r2SCAN gives Ag6ZnGa [P-6m2, no. 187] a formation energy per atom of 0.0 eV atom⁻¹. PBEsol predicts that Y3Co2Sn3 [C2/m] (-0.75% biaxial strain in the (001) plane) has an average volume per atom of 21 Å^3/atom. r2SCAN gives Hf3V3GeSi2 [P-62m, no. 189] an average volume per atom of 16 Å^3/atom. HSE06 gives HgCr2O4 [I41/amd] (-1% biaxial strain in the (100) plane) an average volume per atom of 11 Å^3/atom. As measured, unstrained HgCr2O4 (Fd-3m) has a volume of 11.53 Å³/atom (293 K, diffraction). r2SCAN gives FrCsMnF5 [Pmmm, no. 47] (lattice fixed to that of FrRbMnF5) (remark: doubtful) an electron effective mass m* of 7.81 m_e. PET-MAD-S 1.6 (machine-learned potential) gives Ni3AgCuGa3 [Pmm2, no. 25] ((100) biaxial strain, ε = -0.75%) a strain-induced change in total energy of 0.804 meV per atom and a mean in-plane stress σ∥ (positive = tensile) of -1.345 GPa. TM gives ZnHfN2 [I41/amd, no. 141] an electron effective mass m* of 0.38 m_e. HSE06 gives YVNO [P4/mmm, no. 123] a mass per unit volume of 5.703 g/cc, a mean nearest-neighbour (NN) spacing of 2.258 Å, a cell length a of 3.309 Å, a length of lattice vector c of 4.516 Å and an avg. NN distance at the Y site (6 neighbors) of 2.313 Å. r2SCAN gives AgCu4PdSn2 [Pmm2, no. 25] a mass per unit volume of 9.637 g/cc, a mean nearest-neighbour (NN) spacing of 2.699 Å, a cell length a of 4.437 Å, a cell length b of 5.688 Å, a length of lattice vector c of 4.820 Å and an avg. NN distance at the Pd site (12 neighbors) of 2.772 Å. r2SCAN+D3(BJ) predicts that Sc2H2IBr3 [P3m1, no. 156] has an electron effective mass m* of 1.77 m_e. r2SCAN predicts that GdOF [Cmme] has a largest atomic spin magnetic moment of 6.752 μ_B. LDA gives Cs2SiH6 [Fm-3m] (+1% uniaxial strain along [001]) an electron effective mass m* of 0.41 m_e. HSE06 predicts that Ga4BP5 [R3m, no. 160] (under 9 GPa pressure) has an electron effective mass m* of 0.38 m_e. TM gives V4W [R-3m, no. 166] (under 1.5 GPa pressure) an average DOS within approximately ±0.2 eV of the Fermi level of 1.423 states/eV per atom. PBEsol predicts that NbRu3 [I4/mmm, no. 139] (under uniaxial strain of -3.6% in the [001] direction, other dimensions fixed) has an average DOS within approximately ±0.2 eV of the Fermi level of 1.025 states/eV per atom, a ⟨vF⟩ of 4.578 10⁵ m/s, a strain-induced change in total energy of 26.24 meV per atom and a uniaxial normal stress (compression negative) of -16.58 GPa. r2SCAN gives CoCu4Al2 [I4mm] an average DOS within approximately ±0.2 eV of the Fermi level of 0.396 states/eV per atom, a spin polarization near EF of -17.74 % and a largest atomic spin magnetic moment of 1.829 μ_B. PET-OMat-S (machine-learned potential) predicts that YRh4Si6 [I-42m, no. 121] (remark: without LO-TO splitting) has a top zone-centre optical mode of 442 cm-1. SCAN predicts that Na2AgRhCl6 [Fm-3m, no. 225] has a computed E_gap of 1.2 eV. r2SCAN gives GaIn2N3 [Imm2, no. 44] an average volume per atom of 14 Å^3/atom. HSE06 predicts that Cd3MgSe4 [R3m] has an elastic Debye temperature θD of 201.5 K. r2SCAN+D3(BJ) predicts that C6N6S3 [P21, no. 4] has an average volume per atom of 16 Å^3/atom. Measurements on C6N6S3 (Pbca) find a volume of 18.88 Å³/atom (diffraction). PBEsol gives Cs3TaO4 [I-42m] a wavenumber of the lowest-lying optical phonon at the Brillouin zone centre (negative if imaginary) of 35.98 cm-1. r2SCAN gives CsGeTaS5 [P-1, no. 2] a cell length a of 7.086 Å, a cell length b of 7.475 Å, a length of lattice vector c of 9.418 Å, a mass per unit volume of 4.128 g/cc, a mean nearest-neighbour (NN) spacing of 2.417 Å and a shortest S–neighbor distance in the first coordination shell of 2.191 Å. In the lab, it shows a = 7.012, b = 7.202, c = 9.267 Å (cell quoted from ICSD entry 417875, on the paper's own axes) and a density of 4.363 g/cm³ (triclinic, calculated from X-ray cell). PBEsol predicts that ordered Si1.5Ge0.5C [Cmc21, no. 36] (under uniaxial strain of +1% in the [100] direction, other dimensions fixed) has an electron effective mass m* of 0.30 m_e.